With MACE-MPA-0 (machine-learned potential), we obtain for MgB<sub>2</sub>GeN<sub>4</sub> (No. 121) (-1.2% strain applied along the [100] axis) an atomic volume of 9 Å3/atom. With SCAN, we obtain for ordered Hf<sub>0.75</sub>Zr<sub>0.25</sub>N (No. 123) an electronic density of states near the Fermi level (within about 0.2 eV) of 0.286 states/eV per atom. With PBEsol, we obtain for MgLa<sub>2</sub>SiO<sub>6</sub> (No. 148) a theoretical E<sub>gap</sub> of 4.0 eV. With PBEsol, we obtain for TaMo2W3 (P4/mmm) (on the lattice of TaNb2W3) a basal-plane ρ<sub>e</sub>-ph at 300 K of 5.955 μΩ-cm, a phonon resistivity ρ<sub>ph</sub> parallel to c at T = 300 K of 6.435 μΩ-cm, an e-ph coupling constant of 0.260 and an electronic mean free path ℓ at 300 K of 17.04 nm. Calculations on SnGe (Cm) with PBEsol yield an atomic volume of 29 Å3/atom. With r2SCAN, we obtain for ordered Ge<sub>0.125</sub>Si<sub>0.875</sub> (No. 38) (remark: without LO-TO splitting) a top zone-centre optical mode of 509 cm-1. Calculations on strontium oxide (SrO) (No. 194) with r2SCAN yield a lowest optical-branch frequency at the BZ center (negative for an imaginary mode) of 116.2 cm-1, a directionally averaged lattice thermal conductivity κ<sub>L</sub> at 300 K of 8.827 W/(m·K), an in-plane (⊥ c) lattice thermal conductivity at 300 K of 8.478 W/(m·K), a c-axis component of the lattice thermal conductivity tensor at 300 K of 9.526 W/(m·K) and a mean phonon thermal conductivity κ<sub>ph</sub> at 300 K, excluding phonon-isotope scattering of 8.855 W/(m·K). Experiment gives SrO (Fm-3m) a thermal conductivity of 10 W/(m K) (300 K) and a thermal conductivity of 10 W/(m K) (ceramic, 298 K). Experiment gives SrO (rocksalt, Fm-3m) a thermal conductivity of 11 W/(m K) (270 K). Calculations on antiperovskite Ca<sub>3</sub>SnO (ε<sub>biax</sub> = +1.5% in the (111) plane) with vdW-DF2 yield an atomic volume of 24 Å3/atom. Experiment gives unstrained Ca3SnO (Pm-3m) a volume of 22.59 Å³/atom (diffraction).